DFT results

hexagonal diamond Si [P63/mmc]
functional: GGA-PBEsol
average volume per atom: 20.0 A^3/atom
measured: Si (Fd-3m): volume = 20.02 Å³/atom (diffraction)

stishovite (silicon dioxide), (001) slab, 6.7 Å thick layer
functional: HSE
calculated VBM–CBM gap: 4.34 eV
measured: bulk SiO2 (P42/mnm): optical gap = 8.75 eV (single crystal, 290 K, optical absorption threshold)